Computed values

When Co2SiO4 (Pnma) is measured, the volume is 10.51 Å³/atom (2 K, diffraction). When α-Co2SiO4 is calculated with r2SCAN+U, the volume is 10.6 Å³ per atom.

Measurements on Fe3Si (Fm-3m) find a volume of 11.34 Å³/atom (diffraction). When D03 Fe3Si is calculated with optB88-vdW, the volume is 11.0 Å³ per atom.

When CsOH (#36) is calculated with PBEsol, the lattice constant a is 4.303 Å, the lattice constant b is 11.125 Å and the lattice constant c is 4.383 Å.

Measurements on K2S (Fm-3m) find a formation enthalpy of -92 kcal/mol. When antifluorite K2S is calculated with PBE0, the formation energy is -1.17 eV per atom.